compound	symmetry	system	method	remark	result	experiment
AlGaN3Sc	P3m1	Ti_Sc, sublattice concentration 1/4	B3LYP	doubtful: a hybrid seldom loses a moment, so this one has probably kept a false state from its start	computed max. energy gap near EF 1.727 eV; computed energy gap between occupied and unoccupied states 0.000 eV; total spin magnetic moment of the cell 0.000 μ_B; highest spin moment of any atom 0.000 μ_B	-
In2Al5P3As4	R3m	S substituting for As (site 3 of 4), 1 in 12	SOGGA11	-	computed max. energy gap near EF 0.747 eV; computed energy gap between occupied and unoccupied states 0.000 eV	-
GeS2	P4_2/nmc	-	HSE06+D3(BJ)	-	computed max. energy gap near EF 2.358 eV; computed energy gap between occupied and unoccupied states 2.358 eV	GeS2 (phase not stated): band gap 3.4 eV
O4SiZn2-V	-	-	DD-r2SCANH	-	computed max. energy gap near EF 5.349 eV; computed energy gap between occupied and unoccupied states 5.349 eV	O4SiZn2 (willemite, R-3): band gap 5.4 eV
Al5GaN6	Amm2	V_Al[0] (site 3 of 5), 48-site supercell	HSE06	doubtful: the moment doesn't fit the electron count, so bands are partly filled on this k-mesh	computed max. energy gap near EF 3.222 eV; computed energy gap between occupied and unoccupied states 0.000 eV; total spin magnetic moment of the cell 2.75 μ_B; highest spin moment of any atom 0.400 μ_B	-
PbSSeSn	Cm	-	LDA	-	computed max. energy gap near EF 0.747 eV; computed energy gap between occupied and unoccupied states 0.747 eV	-
SSeTe6Zn8	Pmm2	Te_Zn[0] (next to 1 S and 3 Te), 32-site supercell	HSE06	-	computed max. energy gap near EF 1.034 eV; computed energy gap between occupied and unoccupied states 0.174 eV	-
m-LaNbO4	-	-	CAM-B3LYP	doubtful: the cell's symmetry or starting geometry may have kept it from a lower structure	computed max. energy gap near EF 9.079 eV; computed energy gap between occupied and unoccupied states 9.079 eV	band gap 4.35 eV (monoclinic fergusonite, powder, UV-vis diffuse reflectance)
NaO6RuSr3	R-3c	Fe_Ru, sublattice concentration 1/4	r2SCAN50	not the ground state	computed max. energy gap near EF 4.977 eV; computed energy gap between occupied and unoccupied states 4.977 eV; total spin magnetic moment of the cell 12 μ_B; highest spin moment of any atom 3.614 μ_B	-
AsH2MnO5	C2/c	V_As[0], 36-site supercell	RS-DDH	not the ground state; doubtful	computed max. energy gap near EF 3.203 eV; computed energy gap between occupied and unoccupied states 3.203 eV; total spin magnetic moment of the cell 11 μ_B; highest spin moment of any atom 3.169 μ_B	-
AlSb	F-43m	Bi substituting for Al, 1 in 27	TM	-	computed max. energy gap near EF 0.394 eV; computed energy gap between occupied and unoccupied states 0.394 eV	undoped AlSb (F-43m): band gap 1.63 eV (300 K, bulk)
chalcopyrite AgAlSe2	-	Zr_Ag, sublattice concentration 1/10	r²SCAN	doubtful: the moment doesn't fit the electron count, so bands are partly filled on this k-mesh	computed max. energy gap near EF 1.472 eV; computed energy gap between occupied and unoccupied states 0.000 eV	undoped AgAlSe2 (chalcopyrite, I-42d): band gap 2.55 eV
wurtz-stannite Cu2MgS4Si	-	-	HISS	-	computed max. energy gap near EF 3.744 eV; computed energy gap between occupied and unoccupied states 3.744 eV	band gap 3.2 eV (orthorhombic)
Al4BGaP6	P1	V_P[0] (site 4 of 6), 24-site supercell	HSE06	-	computed max. energy gap near EF 0.718 eV; computed energy gap between occupied and unoccupied states 0.000 eV	-
orthorhombic BeN2Si	Pna2_1	Co_Be, sublattice concentration 1/8	LDA	doubtful	computed max. energy gap near EF 2.199 eV	-
Mg2Cd5Se2Te5	Cm	-	M05-2X	-	computed max. energy gap near EF 3.616 eV; computed energy gap between occupied and unoccupied states 3.616 eV	-
Mg2O4Si	Fd-3m	-	M11-L	-	computed max. energy gap near EF 5.647 eV; computed energy gap between occupied and unoccupied states 5.647 eV	Mg2O4Si (forsterite, Pnma): band gap 8.7 eV (300 K, normal-incidence specular reflectance)
LuScHfO5	Cmc21	-	HSE06	-	computed max. energy gap near EF 6.338 eV; computed energy gap between occupied and unoccupied states 6.338 eV	-
Ba3NaO6Ta	R-3c	Bi_Ta, sublattice concentration 1/4	HSEsol	-	computed max. energy gap near EF 4.250 eV; computed energy gap between occupied and unoccupied states 4.250 eV	-
F6Na3Sc	P2_1/c	Ti_Sc, sublattice concentration 1/4	HSEsol	-	computed max. energy gap near EF 5.227 eV; computed energy gap between occupied and unoccupied states 3.259 eV; total spin magnetic moment of the cell 1 μ_B; highest spin moment of any atom 0.776 μ_B	-
Ga2Al3N5	R3m	-	MVS	-	computed max. energy gap near EF 3.672 eV; computed energy gap between occupied and unoccupied states 3.672 eV	Al0.6Ga0.4N (alloy, wurtzite, P63mc): band gap 4.72 eV (film, 295 K, optical transmission)
GeO6ScTa	P4_2nm	Pb_Sc, sublattice concentration 1/4	HSE06	doubtful: the run may have ended in a false, metastable or unconverged electronic or spin state	computed max. energy gap near EF 1.948 eV	-
ilmenite-type CaO3Sn	-	Bi_Sn, sublattice concentration 1/8	AM05	-	computed max. energy gap near EF 1.517 eV; computed energy gap between occupied and unoccupied states 0.078 eV	undoped CaO3Sn (R-3): band gap 4.4 eV (powder, optical absorption)
AlAsGa2P2	P3m1	-	HSE06	-	computed max. energy gap near EF 2.000 eV; computed energy gap between occupied and unoccupied states 2.000 eV	-
H6KRuY	F-43m	V_Y[0], 72-site supercell	HSE06	-	computed max. energy gap near EF 1.409 eV; computed energy gap between occupied and unoccupied states 1.026 eV; total spin magnetic moment of the cell 3 μ_B; highest spin moment of any atom 0.378 μ_B	-
CdO3Zn2	Cc	N_O (site 1 of 3), sublattice concentration 1/18	DD-RSH-CAM	-	computed max. energy gap near EF 2.390 eV; computed energy gap between occupied and unoccupied states 2.390 eV; total spin magnetic moment of the cell 1 μ_B; highest spin moment of any atom 0.647 μ_B	-
O6ScY3	R-3	Sb_Sc (site 1 of 2), sublattice concentration 1/4	DD-PBE0	-	computed max. energy gap near EF 4.417 eV; computed energy gap between occupied and unoccupied states 4.417 eV	-
ordered GeSe0.25Te0.75	Cm	-	HSE06	-	computed max. energy gap near EF 0.746 eV; computed energy gap between occupied and unoccupied states 0.746 eV	-
LiSe2V	R3m	Fe_V, sublattice concentration 1/7	HSE06	doubtful	computed max. energy gap near EF 1.337 eV; computed energy gap between occupied and unoccupied states 1.337 eV; total spin magnetic moment of the cell 5 μ_B; highest spin moment of any atom 3.782 μ_B	-
GeHfO3	R3m	Ag_Ge, sublattice concentration 1/7	DD-RSH-CAM	-	computed max. energy gap near EF 4.143 eV; computed energy gap between occupied and unoccupied states 0.000 eV; total spin magnetic moment of the cell 1 μ_B; highest spin moment of any atom 0.068 μ_B	-
Zn10STe9	P1	neutral Te vacancy (site 6 of 9), 40-atom cell	HSE06	-	computed max. energy gap near EF 1.719 eV; computed energy gap between occupied and unoccupied states 1.719 eV	-
Ga7InS3Se5	P1	Te_S (site 3 of 3), sublattice concentration 1/6	vdW-DF2	-	computed max. energy gap near EF 0.845 eV; computed energy gap between occupied and unoccupied states 0.845 eV	-